Lattice constant a: theory against experiment

FeGa2S4 (P-3m1)
- expt.: 3.654 Å (diffraction)
- calculated, rev-vdW-DF2: 3.624 Å
- calculated, rVV10: 3.624 Å

SrSnP (P4/nmm)
- expt.: 4.345 Å (NbCrN type)
- calculated, r2SCAN: 4.38 Å
- calculated, PBEsol: 4.323 Å

Cr3PtN (Pm-3m)
- expt.: 3.879 Å (experimental column of Table 9.1)
- calculated, PBE: 3.838 Å
- calculated, r2SCAN: 3.807 Å

hexagonal BaI2
- expt.: 9.147 Å (anti-Fe2P type, powder, high-pressure form)
- calculated, PBEsol: 9.036 Å
- calculated, PBE: 9.229 Å
- calculated, r2SCAN: 9.223 Å
- calculated, r²SCAN+D3(BJ): 9.167 Å
- calculated, PBE+D3(BJ): 9.101 Å

ZrSiS (P4/nmm)
- expt.: 3.546 Å (tetragonal layered)
- expt.: 3.55 Å (tetragonal)
- expt.: 3.544 Å (diffraction)
- expt.: 3.545 Å (tetragonal PbFCl type, single crystal, 293 K, single-crystal X-ray diffraction)
- calculated, PBEsol: 3.519 Å
- calculated, optB88-vdW: 3.569 Å
- calculated, HSEsol: 3.522 Å
- calculated, HSE06+D3: 3.497 Å
- calculated, HSE06: 3.544 Å
- calculated, PBE0: 3.544 Å
- calculated, r2SCAN: 3.549 Å
- calculated, rev-vdW-DF2: 3.55 Å

CsCl-type ZrCo
- expt.: 3.197 Å (B2)
- calculated, LDA: 3.105 Å
- calculated, BLYP: 3.234 Å
- calculated, r2SCAN: 3.209 Å
- calculated, PBEsol: 3.137 Å
- calculated, PBE: 3.195 Å
- calculated, rev-vdW-DF2: 3.163 Å
- calculated, HSE06: 3.242 Å
- calculated, PBE0: 3.243 Å

Ba4In2S5Te2 (P4/mbm)
- expt.: 8.367 Å (X-ray diffraction at room temperature)
- calculated, PBE: 8.482 Å

KMnBi (P4/nmm)
- expt.: 4.747 Å (295 K, neutron powder diffraction)
- calculated, r2SCAN: 4.759 Å
- calculated, PBEsol: 4.612 Å